{"formula": "Co2Se2ICl", "sg": "Pmm2", "xc": "r2SCAN+rVV10, from the optical spectrum", "conduction-electron plasma energy [eV]": 1.65}
{"formula": "Li4H3", "sg": "P4/mmm", "xc": "r2SCAN, from the optical spectrum", "conduction-electron plasma energy [eV]": 2.95}
{"formula": "tantalum(IV) selenide", "sg": "Fd-3m", "xc": "r2SCAN, from the optical spectrum", "conduction-electron plasma energy [eV]": 3.71, "experiment": "TaSe2 (P63/mmc): plasma energy = 0.746 eV (along c, from the spectral weight below 2,000 cm⁻¹, by infrared reflectivity, on a single crystal)"}
{"formula": "K2BH4", "sg": "P3m1", "xc": "r2SCAN+rVV10, from the optical spectrum", "conduction-electron plasma energy [eV]": 2.33}
{"formula": "LuBr", "sg": "R-3m", "xc": "r2SCAN+rVV10, from the optical spectrum", "conduction-electron plasma energy [eV]": 1.95}
{"formula": "Pt3C2O2", "sg": "P-31m", "xc": "r2SCAN+rVV10, from the optical spectrum", "conduction-electron plasma energy [eV]": 5.01}
{"formula": "Mg4Hf3TiRh8", "sg": "Pm-3m", "case": "wavelength: 633, thickness: 10", "xc": "PBEsol, from the optical spectrum", "conduction-electron plasma energy [eV]": 2.89}
{"formula": "Na4Mg3Te", "sg": "P321", "xc": "r2SCAN, from the optical spectrum", "conduction-electron plasma energy [eV]": 3.27}
{"formula": "Li2Pt2ZnGe2", "sg": "Pmm2", "xc": "r2SCAN, from the optical spectrum", "conduction-electron plasma energy [eV]": 6.90}
{"formula": "SnTaS2", "sg": "P6_3/mmc", "xc": "r2SCAN, from the optical spectrum", "conduction-electron plasma energy [eV]": 4.31}
{"formula": "Ba2Sr2Hg", "sg": "I4/mmm", "case": "wavelength: 555, thickness: 10", "xc": "PBEsol, from the optical spectrum", "conduction-electron plasma energy [eV]": 2.40}